Calculated properties

1. intermetallic Cd2GaTaBi4 (space group Pmm2, No. 25): r2SCAN (remark: doubtful) shear modulus (Hill average) 7.67 GPa, Young's modulus (Hill average) 21.61 GPa, Poisson's ratio (Hill average) 0.409, longitudinal speed of sound in a polycrystal 2.543 km/s, transverse speed of sound in a polycrystal 0.995 km/s, elastic Debye temperature 102.5 K
2. V2WMoS8 (vanadium tungsten molybdenum sulfide) (space group Pmm2, No. 25), (010) plane strained biaxially by +3%, remaining dimensions unchanged: PBE+D3(BJ) mean distance to the nearest neighbour 2.378 Å, shortest distance from Mo to its first shell of neighbours 2.405 Å, longest distance from Mo to its first shell of neighbours 2.409 Å
3. hexagonal Ge2Sb2Te5 (space group P-3m1, No. 164), +5.4% [11-20]/[0001] shear strain: PBE0@PBE (remark: doubtful: the k-points may have missed a band edge, or a crossing of bands) theoretical smallest direct gap 1.048 eV; vs measured: unstrained Ge2Sb2Te5 (hexagonal, P-3m1): optical gap = 0.5 eV
4. LiNbO3-type MnTiO3, (0001)-plane biaxial strain: +3%: mBJ net moment 0.00 μB/atom
5. GeAl2O4 (space group Fd-3m, No. 227): MACE-MPA-0 (machine-learned potential) lowest optical phonon at the zone centre (negative if imaginary) 126.5 cm⁻¹
6. GeBi4Te7 (space group P-3m1), +1% biaxial strain in the (0001) plane, other dimensions held: HSE06@PBE theoretical band gap 0.64 eV; vs measured: unstrained GeBi4Te7 (P-3m1): band gap = 0.22 eV (0 K, intrinsic conductivity against temperature)
7. Sb4Se3Te3, sheet, +2.25% uniaxial strain along a shortest lattice vector: HSE06@PBE ionization energy 5.49 eV
8. Ga4AsSb3 (space group Cmmm, No. 65): LDA density of states within about 0.2 eV of the Fermi level 0.503 states/eV per atom
9. CdZnSeTe (space group R3m, No. 160): HSE06+D3(BJ) theoretical band gap 0.76 eV
10. SnTiS2Se2 (space group P3m1, No. 156): optB88-vdW density of states within about 0.2 eV of the Fermi level 0.476 states/eV per atom
11. Li7TaO6 (space group R3), -1.5% uniaxial strain along [0001], other dimensions held: LDA theoretical band gap 4.43 eV
12. HgTe (mercury telluride) (space group F-43m, No. 216): MACE-MPA-0 (machine-learned potential) (remark: without LO-TO splitting) top optical phonon 96 cm-1; vs measured: HgTe (zinc blende, F-43m): highest zone-centre phonon = 116 cm⁻¹ (film, 1.5 K, resonant Raman scattering)